Br6Cs2Mn in Fm-3m, cubic; r2SCAN+U; atomic volume 34.7 Å³ per atom
LiIO4 in P21/c; rev-vdW-DF2; atomic volume 11.3 Å³ per atom
F8Fe2K3 in I4/mmm, tetragonal; r2SCAN; atomic volume 17.6 Å³ per atom
LiTe2Y in Fd-3m, cubic; r2SCAN; atomic volume 29.0 Å³ per atom
nickel ditelluride (NiTe2) in R-3m, rhombohedral; r2SCAN; atomic volume 25.9 Å³ per atom; vs lab value: NiTe2 (P-3m1): volume = 22.94 Å³/atom (diffraction)
H4Na2Pd in P4/mmm, tetragonal; r2SCANh; atomic volume 12.8 Å³ per atom
BaCoMnSi2 in P4/nmm, tetragonal; r2SCAN; atomic volume 20.2 Å³ per atom
rubidium thiocyanate (RbSCN) in Cm, monoclinic; r2SCAN; atomic volume 24.6 Å³ per atom
Mg2CrRuO6 in R3; r2SCAN+U; atomic volume 10.1 Å³ per atom
Mg2FeO4 in I41/amd; r2SCAN+U; atomic volume 10.4 Å³ per atom
SbSmTe in P4/nmm, tetragonal; r2SCAN+rVV10; atomic volume 28.8 Å³ per atom
BLiO4Si in I-4, tetragonal; r2SCAN; atomic volume 9.4 Å³ per atom; vs lab value: volume = 9.29 Å³/atom (diffraction)